Calculated properties

compound	space group	system	theory	calculated minimum direct band gap [eV]	measured
NaLiNb2O6	R3	uniaxial [0001] strain of -0.8%	WC	3.290	-
ordered W0.5Mo0.5S2	P-6m2	-	rSCAN	1.573	W0.5Mo0.5S2 (alloy, 2H, P63/mmc): smallest direct gap = 1.94 eV (80 K, reflectance spectroscopy)
Zn2SnGeO6	R3	-	HSE06@PBE	3.515	-
Ba4Zn2AsPBi2	Cm	+3% biaxial (001) strain at constant perpendicular cell length	DFT-PBE	0.446	-
Ca3P2O8	R-3m	-	DFT (LDA)	5.552	-
Ba2MgB6O12	R-3	under an applied pressure of 4.5 GPa	HSE06@PBE	7.770	-
orthorhombic GeS	Pnma	-	hybrid DFT (HSE06)	1.786	smallest direct gap = 1.7 eV (single crystal, 20 K, photoreflectance)
ordered Sn0.25Si0.75O2	C2/m	biaxially strained by +1% in the (100) plane	HSE06@PBE	5.272	-
GaS	-	atomically thin sheet	DFT-PBE	2.484	-
TaNbO5	C2/m	-2.4% uniaxial strain along [010]	HSE06@PBE	4.346	-
TiPtS4	P2/m	-	DFT (LDA)	0.278	-
berlinite (AlPO4)	-	biaxially strained by -1.6% in the (0001) plane	PBE0@PBE	8.554	-